DFT results

rVV10 predicts that SbPOCl8 in Pnma (at 1 GPa) has a V/N of 24 Å³/atom. Measurements on SbPOCl8 (Pnma) at ambient pressure find a volume of 26.86 Å³/atom (diffraction).

PET-OMat-S (machine-learned potential) predicts that Hf4MnFe3 in P4/mmm has a V/N of 15 Å³/atom.

r2SCAN meta-GGA gives NaTaO3 in Fd-3m an effective mass of electrons of 0.60 mₑ.

MACE-MPA-0 (machine-learned potential) predicts that Cd2Sn3S3Se2 in R-3m has a V/N of 24 Å³/atom.

SOGGA gives HgIn4Sb4Se in R3m (same cell size and shape as HgIn4Sb4S) a calculated bandgap of 0.0 eV.

PET-OMat-S (machine-learned potential) gives BeCaO2 in I-42d a shear modulus (VRH average) of 39.39 GPa, an isotropic Young's modulus in the Voigt–Reuss–Hill (VRH) scheme of 106.3 GPa, an elastic tensor component C11 of 279.0 GPa, an elastic tensor component C12 of 86.92 GPa, an elastic tensor component C13 of 95.34 GPa and an elastic tensor component C33 of 99.66 GPa.

vdW-DF2 gives Pt4Cu3AgSb8 in P-3m1 (on the lattice of Pt4Cu3AgBi8) an electronic density of states near the Fermi level (within about 0.4 eV) of 0.414 states/eV per atom.

DFT (PBEsol) gives AgCu2PS4 in I-42m a shear modulus (VRH average) of 26.43 GPa, an isotropic Young's modulus in the Voigt–Reuss–Hill (VRH) scheme of 71.85 GPa, an elastic tensor component C11 of 112.4 GPa, an elastic tensor component C12 of 78.38 GPa and an elastic tensor component C13 of 71.96 GPa.